How well do first-principles methods describe anatase TiO2 (I41/amd)?

Density: calculated: vdW-DF3-opt2 3.87 g/cm³; r2SCANh 3.91 g/cm³; HSE06+D3 3.99 g/cm³; r2SCAN 3.88 g/cm³; r2SCAN+D3(BJ) 3.89 g/cm³; rVV10 3.764 g/cm³; HSE06 3.91 g/cm³; PBEsol 3.896 g/cm³; r2SCAN+U 3.86 g/cm³; PBE 3.777 g/cm³; LDA 3.991 g/cm³; optB86b-vdW 3.86 g/cm³; r2SCAN+U+rVV10 3.88 g/cm³; r2SCAN+rVV10 3.91 g/cm³ | measured: 3.893 g/cm³ (anatase, 298 K, X-ray diffraction)
Direct gap: calculated: PW91 2.48 eV; GW (G0W0@PBEsol) 3.96 eV; mBJ 3.52 eV; vdW-DF3-opt2 2.42 eV; PBE 2.42 eV; BLYP 2.38 eV; GW (G0W0@r2SCAN) 4.08 eV; HSE06 3.99 eV; MS0 2.99 eV; GW (G0W0@PBE) 3.94 eV; PBE0 4.71 eV; r2SCAN+rVV10 2.87 eV; HSE06+D3(BJ) 3.98 eV; r2SCAN 2.87 eV | measured: 3.5 eV (smallest direct gap, anatase); 3.98 eV (smallest direct gap, anatase, experiment quoted from earlier work)
Static dielectric constant: calculated: PBEsol 48.56; LDA 41.61; PBEsol+D3(BJ) 47.27; PBEsol+U 29.11; r2SCAN+D3(BJ) 44.71; r2SCAN 47; PBE 59.44; r2SCANh 42.8; HSE06 42.2 | measured: 31 (anatase, average over directions); 30 (anatase)
Band gap: calculated: vdW-DF 2.03 eV; vdW-DF-C09 2.02 eV; mBJ 3.19 eV; BLYP 2.10 eV; GW (G0W0@PBEsol) 3.68 eV; GW (G0W0@HSE06) 4.03 eV; PBE 2.12 eV; r2SCAN 2.53 eV; PBE+D3 2.10 eV; PBE0 4.36 eV; GW (G0W0@r2SCAN) 3.73 eV; PBE+SOC 2.13 eV; GW (G0W0@PBE) 3.58 eV; derived from G0W0@r2SCAN 3.73 eV | measured: 3.2 eV (anatase); 3.28 eV (anatase, commercial powder, 9 m2/g); 3.21 eV (anatase, indirect)
Electron mass: calculated: PBEsol 0.562 m_e; HSE06 0.607 m_e; vdW-DF2 0.624 m_e; rMS-RPBEl 0.611 m_e; PBE 0.604 m_e; r2SCAN+D3(BJ) 0.619 m_e; revPBE 0.593 m_e; vdW-DF-cx 0.552 m_e; LDA 0.536 m_e; rev-vdW-DF2 0.571 m_e; mBJ 0.843 m_e; LDA (VWN) 0.55 m_e; r2SCAN 0.627 m_e; LDA+U 0.615 m_e | measured: 1 m_e (anatase, smallest effective mass, slightly oxygen-deficient)
Bulk modulus: calculated: r2SCAN+U+rVV10 200 GPa; PBE 180.8 GPa; r2SCAN+rVV10 201 GPa; MACE-MPA-0 (machine-learned potential) 175.9 GPa; PET-OMAD-S (machine-learned potential) 190.5 GPa; Buckingham (force field) 176.4 GPa; LDA 192.7 GPa; r2SCAN+U 198 GPa; r2SCAN 199 GPa; GFN1-xTB (tight binding) 126 GPa; PBEsol 190.4 GPa; SevenNet-0 (machine-learned potential) 177.3 GPa; MACE-MPA-0+D3(BJ) (machine-learned potential) 181.1 GPa; PET-MAD-S 1.6 (machine-learned potential) 182.2 GPa | measured: 183 GPa (anatase); 179 GPa (anatase, isothermal, high-pressure compression); 190 GPa (anatase, 298 K, isothermal)